First-principles data

Mg2La3In (P4/mmm) by PBEsol → resistivity at 300 K 94.9 μΩ cm
Cd4O3S (#121), at 12 GPa by HSE06 → theoretical smallest direct gap 1.471 eV
barium gallate (#40) by PBEsol+D3 → energy of formation -2.36 eV per atom
ZrTeS4 (#10) by MVS → hole mass (harmonic mean over directions) 0.229 m_e
CdCu4Ca (#216) by HSE06 → volume 16.2 Å³ per atom
ScAsTe (#129) by PBEsol → theoretical band gap 0.00 eV
ZrRuTe (F-43m) by r²SCAN → volume 20.8 Å³ per atom
MgNb2O2F8 (C2/m) by LDA+U → volume 14.5 Å³ per atom
Ba2Zn4AlGaPb2 (Amm2) by AM05 (remark: doubtful: it includes the strain energy of another functional's geometry) → energy of formation -0.22 eV per atom
NiPtCoMn (#47), -0.75% biaxial strain in the (001) plane by MVS → theoretical band gap 0.00 eV
Zn3Mg2S4Te (#160), +1.5% biaxial strain in the (0001) plane, other dimensions held by PBEsol → energy relative to the unstrained cell 4.192 meV/atom, mean in-plane stress, positive in tension 1.951 GPa
In4Cu3 (#65), on the lattice of Rh3In4 by r²SCAN → theoretical band gap 0.00 eV
CuPdLa2Ge2 (#187), at 6 GPa by r²SCAN+SOC → density of states within about 0.2 eV of the Fermi level 0.579 states/eV per atom
NbTiSr2O6 (#87), +1% uniaxial strain along [110] by PBEsol → density of states within about 0.2 eV of the Fermi level 0.212 states/eV per atom, energy relative to the unstrained cell 1.081 meV/atom, uniaxial stress, positive in tension 2.785 GPa
Zr2LaBaO6 (#123) by PBEsol (remark: without LO-TO splitting) → top optical phonon 712 cm⁻¹
AlGaScN3 (#44) by LAK → hole mass (harmonic mean over directions) 0.533 m_e
alpha-Ti (P63/mmc) by GFN1-xTB (tight binding) → volume 18.3 Å³ per atom [experiment: volume 17.66 Å³/atom (diffraction)]
Ga2In2NSb3 (#156), +2.4% shear strain between [11-20] and [0001] by r²SCAN → mean distance to the nearest neighbour 2.473 Å, shortest distance from In to its first shell of neighbours 2.144 Å, longest distance from In to its first shell of neighbours 2.482 Å
double perovskite strontium aluminum tantalate, +1% biaxial strain in the (110) plane by optB88-vdW → volume 12.1 Å³ per atom
AgCuBaGeS3Se (#1) by HSE06 → theoretical band gap 2.01 eV
A15 V3Ge (Pm-3n), -1.2% uniaxial strain along [110] by PBEsol → theoretical band gap 0.00 eV [experiment: unstrained V3Ge (Pm-3n): band gap 0 eV (a metal, no gap)]
HgMg4S5 (I-4m2) by PBEsol → theoretical band gap 1.87 eV
AgK2NaO2 (#139) by PET-OMat-S (machine-learned potential) → volume 22.2 Å³ per atom
Si5C (P-6m2), -3% uniaxial strain along [1-100] by HSEsol → volume 16.1 Å³ per atom